DFT results

| compound | symmetry | case | theory | result | observed |
|---|---|---|---|---|---|
| PtGa2 | #140 | - | r²SCAN | formation energy -0.46 eV atom⁻¹ | - |
| O3-type sodium cobalt oxide | - | temperature: 300 | r²SCAN+U | r2SCAN+U Boltzmann-transport lattice thermal conductivity κl along the highest-κ direction at 300 K 53.13 W m⁻¹ K⁻¹; r2SCAN+U BTE mean phonon thermal conductivity at 300 K neglecting phonon-isotope scattering 40.82 W m⁻¹ K⁻¹; 4-phonon to total scattering rate ratio τ_4ph⁻¹/τ_tot⁻¹ for heat-carrying modes (phonon BTE, r2SCAN+U, 300 K) 9.0 %; r2SCAN+U BTE phonon MFP at 50% thermal conductivity accumulation at 300 K 50.4 nm; a-axis lattice thermal conductivity κ_lat at 300 K (r2SCAN+U, phonon BTE) 53.13 W m⁻¹ K⁻¹; b-axis κL at 300 K from the phonon BTE with r2SCAN+U 53.13 W m⁻¹ K⁻¹ | thermal conductivity 37 W/(m K) (in the basal plane, 300 K) |
| Sn3W2O9 | #2 | - | r²SCAN | shear modulus G 10 GPa; Young modulus 25 GPa | - |
| In2MoN4 | #227 | temperature: 300, grain: 20, mass of: Mo, mass: 183.8 | Boltzmann equation in r²SCAN+rVV10, with Mo's mass set to 183.8 | wave-like tunneling fraction of the lattice thermal conductivity at 300 K from the Boltzmann transport equation in r2SCAN with the mass of one element altered 2.75 %; four-phonon contribution to the total scattering rate of heat-carrying phonons at 300 K with one element's mass modified (BTE, r2SCAN) 5.8 %; mean free path above which phonons carry half of the heat at 300 K (Boltzmann transport equation, r²SCAN, altered mass for one element) 123.0 nm; BTE-calculated LTC along the a axis at 300 K using r2SCAN with one element assigned a different mass 17.52 W m⁻¹ K⁻¹; b-direction κph at 300 K from the Peierls–Boltzmann equation at the r²SCAN level, with one element assigned a different atomic mass 17.52 W m⁻¹ K⁻¹; c-axis lattice thermal conductivity at 300 K from the Boltzmann transport equation in r2SCAN with the atomic mass of one element altered 17.52 W m⁻¹ K⁻¹ | - |